First-principles data

Crystal, Space group, Functional, Remark, Atomic volume [Å3/atom], experiment
diiridium phosphide (Ir₂P), Fm3̄m, PET-OMat-S (machine-learned potential), -, 14.6, volume = 14.19 Å³/atom (diffraction)
Sn3GeO8, I-42m, DFT (PBEsol), -, 10.8, -
In₄Al₂B₂SbAs₇, Amm2, DFT (PBEsol), -, 23.8, -
VW₂NbO₈, Pmmm, r2SCAN meta-GGA, doubtful, 11.0, -
Al₂In₂Sb₃N, Cmm2, rev-vdW-DF2, -, 26.8, -
ordered Mg₀.₅Zn₀.₅Se, R3m, DFT (PBEsol), -, 24.2, -
LiPSe2, C2/m, DFT (PBEsol), -, 19.7, -
Cu2Sb-type manganese aluminum germanide, P4/nmm, MACE-MPA-0 (machine-learned potential), -, 14.7, volume = 15.15 Å³/atom (diffraction)